{"compound": "BiFeCaPbO6", "space_group": "F-43m", "method": "GGA-PBEsol", "largest local magnetic moment (spin contribution) [Bohr magnetons]": 2.395}
{"compound": "FeY2NaO6", "space_group": "R-3", "system": "under uniaxial strain of -1.5% in the [0001] direction", "method": "HSE", "largest local magnetic moment (spin contribution) [Bohr magnetons]": 2.678}
{"compound": "Ni4CaO8", "space_group": "R-3m", "system": "under biaxial strain of -1.2% in the (0001) plane", "method": "DFT-LDA", "largest local magnetic moment (spin contribution) [Bohr magnetons]": 1.219}
{"compound": "WNiBa2O6", "space_group": "Fm-3m", "method": "DFT-LDA", "largest local magnetic moment (spin contribution) [Bohr magnetons]": 1.576, "experimental value": "ordered moment 2.3 μB (perovskite, for Ni, neutron diffraction)"}
{"compound": "Ti2NbHfO8", "space_group": "Cmm2", "system": "[100]–[001] shear strain: +1.5%", "method": "WC", "largest local magnetic moment (spin contribution) [Bohr magnetons]": 0.205}
{"compound": "Fe4Y2Ba6O15", "space_group": "C2", "method": "PBE+U", "largest local magnetic moment (spin contribution) [Bohr magnetons]": 4.170}
{"compound": "V2NiK4O6", "space_group": "C2/m", "method": "r²SCAN", "largest local magnetic moment (spin contribution) [Bohr magnetons]": 1.550}
{"compound": "YFeO3", "space_group": "P63/mmc", "method": "r²SCAN", "remark": "not the ground state", "largest local magnetic moment (spin contribution) [Bohr magnetons]": 4.124}
{"compound": "NiMnZnO4", "space_group": "Imma", "method": "HSE", "largest local magnetic moment (spin contribution) [Bohr magnetons]": 2.691}
{"compound": "VTi3O8", "space_group": "Cm", "system": "under biaxial strain of -3% in the (001) plane", "method": "GGA-PBEsol", "largest local magnetic moment (spin contribution) [Bohr magnetons]": 0.584, "ΔE vs. the undeformed cell [meV atom⁻¹]": 22.51, "mean biaxial stress (tension positive) [GPa]": -9.853}
{"compound": "Al2GaCoO6", "space_group": "R3", "method": "PBE+U", "largest local magnetic moment (spin contribution) [Bohr magnetons]": 0.000}
{"compound": "AlCrO2Cl2", "space_group": "Pmm2", "method": "LDA (VWN)", "largest local magnetic moment (spin contribution) [Bohr magnetons]": 2.571}
{"compound": "CrAgTe2", "space_group": "R3m", "system": "+3% biaxial (0001) strain at constant perpendicular cell length", "method": "GGA-PBE", "largest local magnetic moment (spin contribution) [Bohr magnetons]": 3.150, "ΔE vs. the undeformed cell [meV atom⁻¹]": 14.09, "mean biaxial stress (tension positive) [GPa]": 2.643}
{"compound": "MnCdS2", "space_group": "Cm", "method": "DFT-LDA", "largest local magnetic moment (spin contribution) [Bohr magnetons]": 4.408}
{"compound": "Co3Re2B3C2", "space_group": "Imm2", "method": "GGA-PBE", "largest local magnetic moment (spin contribution) [Bohr magnetons]": 0.730}
{"compound": "brucite-type H2NiO2", "method": "PBE+D2", "largest local magnetic moment (spin contribution) [Bohr magnetons]": 1.601, "experimental value": "ordered moment 2 μB (beta, brucite type, powder, for Ni, neutron diffraction)"}
{"compound": "MnPSe3", "space_group": "C2/m", "system": "on the lattice of MnPTe3", "method": "rev-vdW-DF2", "largest local magnetic moment (spin contribution) [Bohr magnetons]": 2.815, "experimental value": "unstrained MnPSe3 (R-3): ordered moment 4.74 μB (for Mn, 4.2 K, neutron powder diffraction)"}
{"compound": "AlMn2VO6", "space_group": "R3", "method": "BLYP", "remark": "not the ground state", "largest local magnetic moment (spin contribution) [Bohr magnetons]": 4.066}
{"compound": "SbFeO3", "space_group": "R3c", "system": "under biaxial strain of -0.5% in the (0001) plane", "method": "revTPSS", "largest local magnetic moment (spin contribution) [Bohr magnetons]": 3.750}
{"compound": "Na14Co2O9", "space_group": "P-3", "method": "r²SCAN", "largest local magnetic moment (spin contribution) [Bohr magnetons]": 2.570}
{"compound": "CuInF4", "space_group": "R-3m", "method": "r2SCAN+rVV10", "largest local magnetic moment (spin contribution) [Bohr magnetons]": 0.120}
{"compound": "AlNiTlF6", "space_group": "P-31c", "method": "PBE+U", "largest local magnetic moment (spin contribution) [Bohr magnetons]": 1.860}
{"compound": "Sb2FeGaO6", "space_group": "R3", "system": "under biaxial strain of -3% in the (0001) plane", "method": "GGA-PBE", "largest local magnetic moment (spin contribution) [Bohr magnetons]": 3.924, "ΔE vs. the undeformed cell [meV atom⁻¹]": 19.15, "mean biaxial stress (tension positive) [GPa]": -7.834}
{"compound": "Gd2BaB18", "space_group": "P4/mmm", "method": "PBE+U", "largest local magnetic moment (spin contribution) [Bohr magnetons]": 6.890}